CaS [P63/mmc, hexagonal], +1% strain applied along the [11-20] axis
functional: r2SCAN
strain energy: 0.619 meV/atom
uniaxial stress σ (positive in tension): 0.918 GPa

cubic perovskite FeSrO3, uniaxial ε_[001] = +4.5%, ε⊥ = 0
functional: HISS
average DOS within approximately ±0.2 eV of the Fermi level: 0.079 states/eV per atom
spin polarization near the Fermi level: 100 %
maximum spin magnetic moment on a single atom: 3.792 μB
strain energy: 18.38 meV/atom
uniaxial stress σ (positive in tension): 10.84 GPa
experiment: FeSrO3 (Pm-3m): ordered moment = 2.96 μB (for Fe, at 2 K, by neutron diffraction, on a single crystal)

Ga3AlPd4 [Im-3m, cubic]
functional: HSE06
average DOS within approximately ±0.4 eV of the Fermi level: 0.289 states/eV per atom
GH: 42.00 GPa
isotropic Young's modulus in the Voigt–Reuss–Hill (VRH) scheme: 115.6 GPa
maximum zone-centre phonon frequency ω_max of the modelled cell: 233.9 cm⁻¹
Poisson's ratio (Voigt–Reuss–Hill average): 0.376
longitudinal wave speed cL in a polycrystal: 4.721 km s⁻¹

Si3N2O3 [Cmcm, orthorhombic]
functional: HSE06
remark: doubtful: it relaxed to a cell whose proportions differ from the given one's by over 8%; without LO-TO splitting
highest optical phonon frequency at Γ: 1139 cm⁻¹

TiCu2Al [P4mm]
functional: MACE-MPA-0 (machine-learned potential)
E_f: -0.2 eV atom⁻¹

Cu10PtCo [C2/m, monoclinic]
functional: HSE06
average DOS within approximately ±0.4 eV of the Fermi level: 0.232 states/eV per atom
spin polarization near the Fermi level: -4.28 %
maximum spin magnetic moment on a single atom: 2.013 μB
E_mix (ref. PtCu5 and CoCu5, both Cmmm): -2.872 meV/atom

RbCdAsBr3Cl3 [P1]
functional: r2SCAN
E_f: -1.2 eV atom⁻¹

InAl3P2Sb2 [Cm], +2% biaxial strain in the (001) plane
functional: LDA
calculated smallest valence-to-conduction band gap at the same k-point: 0.970 eV